YScAsTe (112̄0) surface (R3m), 6.0 Å thin film; DFT (PBEsol); electron work function: 3.53 eV
La₂Cu₅Au (Amm2); PET-OMat-S (machine-learned potential); cell volume per atom: 19.7 Å^3/atom
ordered Ge₁.₅Si₁.₅N₄ (P3), neutral nitrogen vacancy (site 6 of 8), 28-site supercell; LAK; calculated width of the largest electronic gap close to EF: 2.777 eV; calculated energy separation between the highest filled and lowest empty states: 0.000 eV
ordered Hf₀.₈Zr₀.₂Fe (P4/mmm); TM (remark: doubtful: it includes the strain energy of another functional's geometry); E_f: -0.31 eV per atom
TiTaIr₂Co₄ (Pmm2), neutral iridium antisite on the titanium site, 32-site supercell; DFT (PBEsol); electronic density of states near the Fermi level (within about 0.4 eV): 1.018 states/eV per atom
Ti₃MoIr (Cmcm); DFT (PBEsol); lowest q = 0 optical phonon frequency ν_opt (minus sign if imaginary): 101.2 1/cm
Ta₂Co₆B (111) surface (Fm3̄m), 8.5 Å thin film; DFT (PBEsol); electron work function: 5.23 eV
MgH₆Cu₃O₆Cl₂ (P3̄m1), substitutional fluorine impurity at the oxygen site, 1 of 18 replaced; N12 (remark: doubtful: it includes the strain energy of another functional's geometry); energy of substitution: -0.64 eV
SrBe₂PAs (I4mm); SevenNet-l3i5 (machine-learned potential); lowest q = 0 optical phonon frequency ν_opt (minus sign if imaginary): 84.67 1/cm
Au3O4 (P21/c), (001) surface, 8.1 Å film; r2SCAN meta-GGA; calculated energy band gap: 0.00 eV
Cd₂ZnTe₃ (010) surface (Cc), 20.2 Å thin film; PET-OMat-S+D3(BJ) (machine-learned potential); surface energy: 0.40 J/m2
ZrIrIn₅ (P4/mmm), neutral iridium vacancy, 28-atom supercell, referenced to the pure elements; r2SCAN-L (remark: doubtful: it includes the strain energy of another functional's geometry); energy of formation: 1.03 eV
MgV2O6 (C2/c), (001) surface, 10.8 Å film; r2SCAN meta-GGA; IP: 8.56 eV
Hf₅Si₃ (P6₃/mcm), substitutional germanium impurity at the silicon site, 1 of 18 replaced; r2SCAN meta-GGA; electronic density of states near the Fermi level (within about 0.4 eV): 0.449 states/eV per atom
ordered Zn₀.₅Cd₀.₅Ac₂O₄ (Cmmm); r2SCAN meta-GGA; cell volume per atom: 15.8 Å^3/atom
V2W3CN4 (P3m1), neutral V-on-W antisite (site 3 of 3), 40-atom cell, from the pure elements; DFT (PBEsol); energy of formation: -2.57 eV
Sb₂AsS₂ (C2/m), substitutional lead impurity at the arsenic site, 1 of 6 replaced; MACE-MPA-0+D3(BJ) (machine-learned potential); energy of substitution: 0.48 eV
ScInZnSe₃ (110) surface (Cmcm), 3.7 Å thin film; r2SCAN meta-GGA; IP: 5.11 eV
Ba₂IrO₄ (100) surface (I4/mmm), 8.0 Å thin film; HSE06 hybrid DFT; electron work function: 3.49 eV
Ga4PAsSb2 (R3m), neutral As-on-Ga antisite (next to 3 P and 1 Sb), 32-atom cell, from the pure elements; SCAN+rVV10 (remark: doubtful: it includes the strain energy of another functional's geometry); energy of formation: 1.70 eV
CsSrTeF (P4/nmm); DFT-LDA; C44: 12.71 GPa; maximum phonon frequency at Γ (simulation cell): 251.5 1/cm; Voigt-Reuss-Hill Poisson ratio ν_VRH: 0.306; longitudinal sound velocity vl (polycrystalline): 3.250 km s⁻¹; aggregate shear-wave velocity VS: 1.720 km s⁻¹; θD from the mean sound velocity: 186.9 K
Sn₃PtS₄Se₄ (Pm), substitutional aluminum impurity at the tin site (next to 3 S and 3 Se), 1 of 6 replaced; rVV10; energy of substitution: -0.73 eV
ZrAu₂Al (Fm3̄m); WC (remark: doubtful); electronic density of states near the Fermi level (within about 0.2 eV): 0.340 states/eV per atom
VGaO3 (Cmcm), (010) surface, 12.1 Å film; DFT (PBEsol) (remark: not the ground state); electron work function: 3.41 eV
MgIrCoAl (F4̄3m); r2SCAN meta-GGA (remark: doubtful: it includes the strain energy of another functional's geometry); E_f: -0.49 eV per atom
BiNbO₄ (P1̄), substitutional gadolinium impurity at the niobium site (site 2 of 2), 1 of 4 replaced; LC-ωPBE; calculated energy separation between the highest filled and lowest empty states: 7.888 eV; total spin magnetic moment of the cell: 7 Bohr magnetons; highest spin magnetic moment among all atomic sites: 6.816 Bohr magnetons
SnTiO3 (P21/m); r2SCAN+rVV10; E_f: -2.55 eV per atom
ordered NbAs₀.₂₅P₀.₇₅ (Pm), neutral phosphorus vacancy (site 1 of 6), 32-atom supercell, referenced to the pure elements; r2SCAN+D3(BJ); energy of formation: 4.61 eV
MoTe₂ (P6̄m2), 2D slab, 4L; LAK; electron affinity (EA): 3.76 eV [expt.: MoTe2 (P63/mmc): electron affinity = 4.14 eV (film, 5.6 nm, UPS valence edge combined with the Tauc gap)]
Li₂CaGe (Fm3̄m), neutral germanium vacancy, 64-site supercell; vdW-DF-cx; calculated width of the largest electronic gap close to EF: 0.508 eV; calculated energy separation between the highest filled and lowest empty states: 0.000 eV
CuBiSF2 (Cmcm); HSE06 hybrid DFT; cell volume per atom: 18.5 Å^3/atom
FeCo₂Ni (P3m1); r2SCAN meta-GGA; lattice constant a: 2.480 angstrom; c: 24.60 angstrom